DFT results

optB86b-vdW predicts that AuCu3-type ScIn3 [Pm-3m] has a volume of 22.7 Å³ per atom. In the lab, ScIn3 (Pm-3m) shows a volume of 22.18 Å³/atom (diffraction).

LDA gives Ti2CS2 [I4/mmm] a volume of 16.1 Å³ per atom.

PET-MAD-S 1.6 (machine-learned potential) gives Co9NbTi2 [No. 65] (+3.6% uniaxial strain along [100]) a volume of 11.5 Å³ per atom.

GGA-PBEsol gives Ti3NbSi4 [No. 47] (+2.4% biaxial strain in the (001) plane) a density of states within about 0.2 eV of the Fermi level of 0.625 states/eV per atom, an energy relative to the unstrained cell of 7.838 meV/atom and a mean in-plane stress, positive in tension of 3.602 GPa.

LDA gives Ga-II [No. 220] a volume of 17.3 Å³ per atom. Experiment gives Ga (Cmcm) a volume of 18.68 Å³/atom (257 K, diffraction).

GGA-PBEsol predicts that V2AgLiCs4O8 [No. 8] has a shortest distance from Li to its first shell of neighbours of 1.933 Å and a longest distance from Li to its first shell of neighbours of 2.058 Å.

HSE06@PBE gives ordered HfSnSe0.5S3.5 [No. 1] (remark: doubtful: the step to a band edge, which was taken from another method's bands, may not hold here) a computed smallest direct gap of 0.649 eV.

PET-OMat-S (machine-learned potential) predicts that NiCoFe2 [No. 225] (at 6 GPa) has a volume of 10.8 Å³ per atom.

GGA-PBE gives Pb4C3Ge [P-43m] (+0.75% uniaxial strain along [110]) a density of 8.694 g/cm³, a mean distance to the nearest neighbour of 2.414 Å, a shortest distance from Ge to its first shell of neighbours of 2.615 Å, a longest distance from Ge to its first shell of neighbours of 2.618 Å and a mean transverse strain of -0.200 %.

PET-OMat-S+D3(BJ) (machine-learned potential) gives ordered Ga0.5Al0.5As0.5Sb0.5 [No. 160] (on the lattice of GaAlPSb) (remark: without LO-TO splitting) a highest zone-center phonon of 361 cm⁻¹.

MACE-MPA-0 (machine-learned potential) predicts that ordered Ba0.5Sr0.5PbO3 [No. 123] has a lowest optical phonon at the zone centre (negative if imaginary) of -155.8 cm⁻¹.

GFN1-xTB (tight binding) gives SiC [P63mc] (+1.6% biaxial strain in the (0001) plane, other dimensions held) an energy relative to the unstrained cell of 9.124 meV/atom and a mean in-plane stress, positive in tension of 7.816 GPa.

SevenNet-0 (machine-learned potential) gives TaZrSi4 [No. 51] a volume of 15.9 Å³ per atom.

GFN1-xTB (tight binding) gives ordered Sn0.4375Si0.5625 [No. 160] (-4.5% biaxial strain in the (0001) plane, other dimensions held) an energy relative to the unstrained cell of 49.53 meV/atom and a mean in-plane stress, positive in tension of -7.451 GPa.

r²SCAN gives ZrTi3Si4 [Pm] (at 4 GPa) a density of states within about 0.2 eV of the Fermi level of 0.270 states/eV per atom.

LDA gives GeSe [No. 194] (remark: doubtful: it includes the strain energy of another functional's geometry) an energy relative to the rocksalt structure of 81.47 meV/atom.

PET-OMat-S (machine-learned potential) gives GeSb2S2Te2 [I-4m2] a volume of 27.1 Å³ per atom.

GGA-PBE predicts that Na3As [Fm-3m] has a lowest optical phonon at the zone centre (negative if imaginary) of 86.19 cm⁻¹.

LDA predicts that Ag3IrN [No. 221] (remark: doubtful) has a largest spin moment on one atom of 0.000 μB.

GGA-PBEsol predicts that ZnS3 [P-4m2] has a formation energy of -0.11 eV per atom.

r²SCAN gives L12 Pd3Ti [No. 221] a density of states within about 0.2 eV of the Fermi level of 0.503 states/eV per atom, a mean Fermi velocity of 2.248 10⁵ m/s, a shear modulus (Hill average) of 92.71 GPa, a Young's modulus (Hill average) of 240.8 GPa, an elastic constant C11 of 285.5 GPa and an elastic constant C12 of 156.3 GPa.

r²SCAN gives WC-type MoN [No. 187] (+2.4% biaxial strain in the (0001) plane, other dimensions held) a density of states within about 0.2 eV of the Fermi level of 0.569 states/eV per atom, a mean Fermi velocity of 6.034 10⁵ m/s, an energy relative to the unstrained cell of 27.79 meV/atom and a mean in-plane stress, positive in tension of 17.47 GPa.

r2SCAN+D3(BJ) gives AlBiO3 [No. 167] a volume of 10.6 Å³ per atom.

GGA-PBEsol gives Zn2Si2C3 [No. 160] a volume of 11.1 Å³ per atom.

LDA gives WGa3Al3O12 [No. 146] a formation energy of -2.71 eV per atom.

PET-OMat-S (machine-learned potential) predicts that CdSnPBi [No. 160] (remark: without LO-TO splitting) has a highest zone-center phonon of 292 cm⁻¹.

GGA-PBE gives L12 Ir3Ta a density of 20.82 g/cm³, a mean distance to the nearest neighbour of 2.775 Å, a lattice constant a of 3.924 Å and a mean distance from the Ir site to its 12 nearest neighbours of 2.775 Å. As measured, Ir3Ta (Pm-3m) has a density of 20.6 g/cm³ (approximate) and a = 3.889 Å (diffraction).

GGA-PBEsol gives SnTa3S6 [No. 193] (-1% biaxial strain in the (11-20) plane) a lattice constant a of 5.692 Å, a lattice constant c of 14.35 Å, a density of 6.995 g/cm³, a mean distance to the nearest neighbour of 2.486 Å, a shortest distance from S to its first shell of neighbours of 2.449 Å and a longest distance from S to its first shell of neighbours of 2.479 Å.

GGA-PBE predicts that ordered RuGe0.25Si0.75 [No. 146] (-0.75% uniaxial strain along [0001]) has a mean transverse strain of 0.179 %.

GGA-PBEsol predicts that Fe2PrGe2 [No. 139] (+1.12% shear strain between [100] and [001]) has a mean distance to the nearest neighbour of 2.472 Å, a shortest distance from Fe to its first shell of neighbours of 2.308 Å and a longest distance from Fe to its first shell of neighbours of 2.315 Å.

GGA-PBE predicts that ZrMoWTiO8 [Pm] has a magnetic moment of 0.15 μB per atom.

PET-OMat-S (machine-learned potential) gives NiPtFeMo [No. 99] a volume of 13.5 Å³ per atom.